Simulation summary

BiReO5 (P-1)
functional: r²SCAN+rVV10
atomic volume: 15.7 Å3/atom

Cu4Mg4NiO9 (C2/m)
functional: HSE06
atomic volume: 9.6 Å3/atom

K6Tl2TaNbO6F6 (Amm2)
functional: r²SCAN+rVV10
atomic volume: 17.1 Å3/atom

TiV2Mn2 (I4/mmm)
functional: r²SCAN
atomic volume: 12.9 Å3/atom

InAl3P4 (P63mc)
functional: r²SCAN
atomic volume: 21.7 Å3/atom

BaCe2Ir5 (R-3m)
functional: r²SCAN
atomic volume: 25.9 Å3/atom

Na3BiO4 (P2/c)
functional: HSE06
atomic volume: 13.0 Å3/atom
lab value: volume = 13.08 Å³/atom (diffraction)

Pd4S (P-421c)
functional: r²SCAN
atomic volume: 14.9 Å3/atom